The neutral Te vacancy (VTe) (site 2 of 2) in BaSrTe2 (space group #160) (calculated in a cell of 28 atoms) was studied in r2SCAN, where its average outward breathing displacement of the defect's nearest neighbours equals 0.084 Å and its greatest distance moved by any host atom equals 0.094 Å.

Within r2SCAN, the (101) surface of LaY2Sc2 (space group P4/mbm) (11.5 Å film) is found to have a workfunction of 3.0 eV.

Within HISS, a (001)-oriented surface of Ba2InTe4 (space group #11) (9.3 Å thick film) (remark: doubtful: it includes the strain energy of another functional's geometry) is found to have a surface formation energy of 0.3 J m-2.

Within r2SCAN, the neutral As vacancy (VAs) (site 3 of 6) in In7As6Sb (space group #1) (calculated in a cell of 28 atoms) is found to have an average outward breathing displacement of the defect's nearest neighbours of -0.206 Å and a greatest distance moved by any host atom of 0.686 Å.

Within LAK, the neutral Ca vacancy (VCa) in Ca2Pd3Zn (space group #166) (relative to the pure elements, supercell of 24 atoms) (remark: doubtful: it includes the strain energy of another functional's geometry) is found to have a ΔEf of 0.8 eV.

A (001)-oriented surface of Ta8Nb3 (space group #12) (10.9 Å thick film) was studied in PBEsol, where its surface formation energy equals 3.0 J m-2.

Nb3VB4 (space group Cm) was studied in r2SCAN-L (remark: doubtful: it includes the strain energy of another functional's geometry), where its ΔHf equals -0.8 eV atom⁻¹.

A 2D sheet of MnAsS4 (space group #12) (2 ML) was studied in rVV10, where its DOS within ~0.2 eV of EF equals 0.162 states/eV per atom, its spin polarisation of the electronic states near the Fermi level equals 4.52 % and its largest on-site spin moment equals 2.436 μ_B.

A neutral O interstitial (O_i) in In5As2Sb3 (space group #12) (relative to the pure elements, supercell of 30 atoms) was studied in LDA (remark: doubtful: it includes the strain energy of another functional's geometry), where its ΔEf equals -1.9 eV.

Within r2SCAN+rVV10, YCo2Ge2 (space group P4/nmm) is found to have a DOS within ~0.2 eV of EF of 0.706 states/eV per atom.

CsCl-type TmCd (space group Pm-3m) was studied in PBEsol, where its volume equals 25 Å3/atom. As measured, TmCd (Pm-3m) has a volume of 24.21 Å³/atom (diffraction).

Mo4C3Si (space group #25) was studied in r2SCAN, where its DOS within ~0.4 eV of EF equals 0.348 states/eV per atom.

A (100)-oriented surface of PdGa3 (space group #63) (8.5 Å thick film) was studied in r2SCAN, where its average nearest-neighbour interatomic distance equals 2.504 Å, its geometric slab thickness excluding atomic radii equals 7.001 Å and its closest atom–atom distance equals 2.446 Å.

In5Al2N3As4 (space group #160) was studied in HSE06, where its ΔHf equals -0.1 eV atom⁻¹.

Within optB86b-vdW, substitutional Br on the Te site (BrTe) (site 3 of 3) in Zr5Te6 (space group #164) (1 out of 18) is found to have a DOS within ~0.4 eV of EF of 0.620 states/eV per atom.

A (110)-oriented surface of VNbO4 (space group #12) (7.3 Å thick film) was studied in r2SCAN, where its valence band maximum below the vacuum level equals 4.9 eV.

Al substituting for In in wurtzite InP (space group P63mc) (1 in 24) was studied in BEEF-vdW (remark: doubtful: it includes the strain energy of another functional's geometry), where its ΔE_sub equals -0.8 eV.

A (100)-oriented surface of Ni7GaAs2 (space group #139) (5.4 Å thick film) was studied in LDA (remark: doubtful: the cells may differ in a second way, such as a distortion that only some of them made, so their differences needn't come from the stated change), where its DOS within ~0.2 eV of EF equals 0.744 states/eV per atom.

Substitutional Ga on the Sn site (GaSn) in Cu2Sn (space group #129) (1 out of 8) was studied in PBEsol, where its ΔE_sub equals 0.2 eV.

Within HSE06, substitutional O on the C site (OC) in TiNb4C4 (space group #87) (1 out of 16) is found to have a DOS within ~0.4 eV of EF of 0.320 states/eV per atom.

A (110)-oriented surface of rutile molybdenum dioxide (13.1 Å thick film) was studied in HSE06, where its net magnetic moment μ equals 0.7 μB per atom.

Within r2SCAN, a (010)-oriented surface of NiCo2Se4 (space group #12) (8.9 Å thick film) (remark: doubtful: it includes the strain energy of another functional's geometry) is found to have a surface formation energy of 0.7 J m-2.

Within r2SCAN, a (10-10)-oriented surface of Y3MnAl3Ge2 (space group #189) (17.9 Å thick film) (remark: not the ground state) is found to have a surface formation energy of 1.3 J m-2.

Cu2C3S3 (space group P-1) was studied in PBEsol+DMFT, where its largest local d moment surviving at long times in the paramagnet equals 0.031 μ_B and its largest unscreened (instantaneous) d-shell local moment equals 0.466 μ_B.

Within MS-PBEl, substitutional Mo on the Cu site (MoCu) in CaCuO2 (space group #123) (1 out of 8) (remark: doubtful: it includes the strain energy of another functional's geometry) is found to have a ΔE_sub of -0.9 eV.

Within r2SCAN+SOC, a (100)-oriented surface of La3AuAg3 (space group #44) (9.3 Å thick film) is found to have a DOS within ~0.2 eV of EF of 0.780 states/eV per atom.

A (101)-oriented surface of TiNb2Ru3 (space group #123) (11.6 Å thick film) was studied in HISS (remark: doubtful: it includes the strain energy of another functional's geometry), where its surface formation energy equals 2.7 J m-2.

Within PBEsol, a (110) surface slab of SrCaMgP2 (thickness: approx. 8 Å, indexing: ordered cell, substitution: Ba for outermost Ca) is found to have an average nearest-neighbour interatomic distance of 2.664 Å, a vertical height h between the lowest and highest atoms of 8.557 Å and a nearest-neighbour separation between a substitutional atom and the host film of 2.899 Å.

Within rev-vdW-DF2, MoAl5 (space group #167) is found to have a DOS within ~0.4 eV of EF of 0.260 states/eV per atom.

Within r2SCAN, Mn4Fe3RuNi4Ga4 (space group #215) is found to have a net magnetic moment μ of 1.0 μB per atom.

Substitutional Sr on the Ca site (SrCa) (6-fold site) in Ca2LaRuO6 (space group #7) (1 out of 8) was studied in r2SCAN (remark: not the ground state), where its unit cell dimension a equals 5.610 Å, its b-axis length equals 5.908 Å, its unit-cell edge length c equals 9.860 Å, its ⟨dNN⟩ (dopant site, 6-fold coordination) equals 2.393 Å and its volumetric strain based on volume per atom equals 1.631 %.

Within PBEsol, a (100)-oriented surface of CaPdCuGa2 (space group #119) (4.2 Å thick film) is found to have a workfunction of 3.8 eV.